crystal & symmetry & functional & shear modulus [GPa] & Young's modulus [GPa] & Poisson ratio & density [g/cm³] & hydrostatic bulk modulus [GPa] & universal anisotropy index & experimental value \\
\hline
BaMg2Ga & Cmcm & DFT (r2SCAN) & 21.2 & 51.3 & 0.21 & 3.62 & 28.8 & 0.58 & - \\
C12H15ClO3 & P-1 & r²SCAN+rVV10 & 7.1 & 18.3 & 0.28 & 1.48 & 12.7 & 3.0 & - \\
scheelite-type potassium periodate & - & DFT (r2SCAN) & 14.2 & 36.1 & 0.27 & 3.71 & 26.0 & 0.47 & density 3.618 g/cm³ (tetragonal, 288 K) \\
Zr2Ni3Pt3 & Pmmm & DFT (r2SCAN) & 95.5 & 249 & 0.30 & 13.3 & 213 & 0.19 & - \\
CoNiSn2 & P2/m & DFT (r2SCAN) & 61.4 & 157 & 0.28 & 8.68 & 116 & 0.23 & - \\
C10H8MnN6O4S2 & P-1 & r²SCAN+rVV10 & 6.6 & 17.6 & 0.33 & 1.89 & 16.4 & 1.5 & - \\
BaCaZnF6 & Imma & DFT (r2SCAN) & 27.5 & 73.4 & 0.34 & 4.49 & 73.0 & 2.1 & - \\
Zr2CoNi6 & C2/m & DFT (r2SCAN) & 75.6 & 200 & 0.32 & 8.62 & 188 & 0.52 & - \\
Nb5Mo4Mn & P4/mmm & DFT (r2SCAN) & 68.2 & 183 & 0.34 & 9.11 & 191 & 0.87 & - \\
LaAg10Zn2 & Fmmm & DFT (r2SCAN) & 24.4 & 67.3 & 0.38 & 9.31 & 92.6 & 0.77 & - \\
rock-salt titanium carbide & Fm-3m & DFT (r2SCAN) & 193 & 466 & 0.21 & 4.91 & 264 & 0.00 & shear modulus 182 GPa (isotropic average of measured elastic constants), Young's modulus 470 GPa (fcc), Poisson's ratio 0.19 (bulk value), density 4.938 g/cm³ (cubic), bulk modulus 242 GPa (NaCl structure, from elastic constants) \\
KTiPSe5 & C2/m & r²SCAN+rVV10 & 8.4 & 22.0 & 0.31 & 3.87 & 18.6 & 2.1 & - \\